First-principles data

Q: What does r²SCAN give for gamma-zirconium monohydride?
A: The atomic volume is 13.1 Å^3/atom.
Experiment gives ZrH (P42/mmc) a volume of 13.01 Å³/atom (diffraction).

Task: estimate the r²SCAN+rVV10 result for KPaAs2 [No. 166].
Answer: root mean square atomic displacement (K, ∥ c, 298 K) 0.117 Å, rms displacement of K perpendicular to c at 298 K 0.136 Å, root mean square atomic displacement (Pa, ∥ c, 298 K) 0.100 Å, rms displacement of Pa perpendicular to c at 298 K 0.073 Å, root mean square atomic displacement (As, ∥ c, 298 K) 0.101 Å and rms displacement of As perpendicular to c at 298 K 0.091 Å

Q: What does HSE give for BaSnS2 [No. 14]?
A: The optical permittivity ε_opt is 6.28, the index of refraction is 2.51, the optical anisotropy Δn is 0.112, the below-gap reflectance is 0.184 and the electronic polarizability αe is 17.5 Å³ per formula unit.

Task: estimate the r²SCAN result for Mg2VN3 [No. 36].
Answer: atomic volume 12.0 Å^3/atom

Task: estimate the HSE06 + SOC result for holes in SrPt4P6 [C2/c].
Answer: S at carrier concentration 1e+18 cm⁻³ and T = 300 K 561 uV/K, S at carrier concentration 1e+19 cm⁻³ and T = 300 K 364 uV/K, S at carrier concentration 1e+20 cm⁻³ and T = 300 K 176 uV/K and S at carrier concentration 1e+21 cm⁻³ and T = 300 K 45 uV/K

Q: What does r²SCAN give for ScAs3O9 [No. 9] (at 600 K)?
A: The lattice thermal conductivity κL is 1.3 W/m·K, the lattice thermal conductivity κ_pure of isotopically pure material is 1.3 W/m·K, the lattice thermal conductivity κL for 100 nm grains is 1.2 W/m·K, the lattice contribution to the thermal diffusivity is 0.50 mm²/s, the constant-volume volumetric heat capacity ρc_v is 2.51 MJ/(m³ K) and the anharmonic phonon line width in % of frequency (heat-capacity-weighted average) is 6.7.

Q: What does r²SCAN+rVV10 give for BaMgSbF [P4/nmm] (at 300 K)?
A: The phonon frequency at 50% of cumulative κ_lat (grain size 100 nm) is 61 cm^-1 and the phonon frequency at 90% of cumulative κ_lat (grain size 100 nm) is 208 cm^-1.

Task: estimate the r²SCAN+rVV10 result for wurtzite gallium antimonide [No. 186] (at 300 K).
Answer: third-order anharmonic force in classically sampled thermal configurations as a percent of the harmonic force 17, Γ_4ph as a percentage of Γ_total for heat-carrying phonons 20 and wave-like tunneling share of κL in percent 0.00

Task: estimate the HSE06 + SOC result for valence-band holes in AgBiIn4S8 [No. 160].
Answer: S at carrier concentration 1e+18 cm⁻³ and T = 300 K 668 uV/K, S at carrier concentration 1e+19 cm⁻³ and T = 300 K 470 uV/K, S at carrier concentration 1e+20 cm⁻³ and T = 300 K 271 uV/K and S at carrier concentration 1e+21 cm⁻³ and T = 300 K 71 uV/K

Q: What does r²SCAN+rVV10 give for ZnInGaTe4 [I-4]?
A: The square root of the per-axis mean-square displacement (MSD) of Zn at 298 K is 0.129 Å, the square root of the per-axis mean-square displacement (MSD) of In at 298 K is 0.120 Å, the square root of the per-axis mean-square displacement (MSD) of Ga at 298 K is 0.123 Å and the square root of the per-axis mean-square displacement (MSD) of Te at 298 K is 0.117 Å.

Task: estimate the r²SCAN result for CrBON [No. 26].
Answer: square root of the per-axis mean-square displacement (MSD) of Cr at 298 K 0.062 Å, square root of the per-axis mean-square displacement (MSD) of B at 298 K 0.061 Å, square root of the per-axis mean-square displacement (MSD) of O at 298 K 0.062 Å and square root of the per-axis mean-square displacement (MSD) of N at 298 K 0.057 Å

Q: What does r²SCAN give for NaBe4SbO7 [P63mc] (remark: signs depend on the cell's orientation)?
A: The ionic contribution to the clamped EO tensor element r33 is 1.28 pm/V, the ionic contribution to the clamped EO tensor element r13 is -0.55 pm/V and the ionic contribution to the clamped EO tensor element r51 is -0.54 pm/V.

Task: estimate the r²SCAN result for K3TmV2O8 [No. 164].
Answer: highest polar LO phonon frequency 1011 cm^-1

Q: What does r²SCAN + SOC give for AlSiSe [No. 166]?
A: The ratio of a-axis electrical conductivity to relaxation time at 900 K without doping is 0.0013 ×10¹⁸ per Ω m s and the intrinsic c-axis conductivity per unit relaxation time (σc/τ) at T = 900 K is 0.0028 ×10¹⁸ per Ω m s.

Q: What does r²SCAN+rVV10 give for Sr3BiAs [No. 59]?
A: The formation energy from the elements is -1.24 eV/atom.

Q: What does r²SCAN+U and HSE06 give for ZnCoAl4O8 [No. 216]?
A: The ε(0) is 8.6.

Q: What does r²SCAN give for Ru2TiGe [Fm-3m]?
A: The square root of the per-axis mean-square displacement (MSD) of Ru at 0 K is 0.031 Å, the square root of the per-axis mean-square displacement (MSD) of Ti at 0 K is 0.038 Å and the square root of the per-axis mean-square displacement (MSD) of Ge at 0 K is 0.036 Å.

Task: estimate the r²SCAN + SOC result for electrons in RbZn(HSeO3)2Cl [P2/c].
Answer: S at carrier concentration 1e+18 cm⁻³ and T = 600 K -638 uV/K, S at carrier concentration 1e+19 cm⁻³ and T = 600 K -440 uV/K, S at carrier concentration 1e+20 cm⁻³ and T = 600 K -249 uV/K and S at carrier concentration 1e+21 cm⁻³ and T = 600 K -110 uV/K

Q: What does r²SCAN+U give for LiCo2O4 [No. 10] (at 300 K)?
A: The median speed of the phonons responsible for heat conduction along the hardest heat-flow direction is 2.2 km s⁻¹ and the median lifetime of heat-carrying phonons along the direction of lowest thermal conductivity is 8.2 ps.

Task: estimate the r²SCAN result for rhombohedral AgBiSe2 [R-3m].
Answer: effective LO phonon energy ħω_LO 17 meV

Q: What does r²SCAN give for Sc7BCl12 [No. 146] (at 600 K)?
A: The third-order anharmonic force in classically sampled thermal configurations as a percent of the harmonic force is 28, the Γ_4ph as a percentage of Γ_total for heat-carrying phonons is 9 and the wave-like tunneling share of κL in percent is 21.

Task: estimate the r²SCAN result for ZrTa2N [No. 129].
Answer: ρ (I ∥ a) at room temperature 30 μΩ·cm and ρ (I ∥ c) at room temperature 44 μΩ·cm

Task: estimate the r²SCAN+rVV10 result for PtP2S6 [No. 5].
Answer: computed lowest direct energy gap with spin–orbit effects 1.46 eV

Q: What does r²SCAN give for AuRhF6 [No. 148]?
A: The specific heat at constant volume at 298 K is 0.406 J/(g K).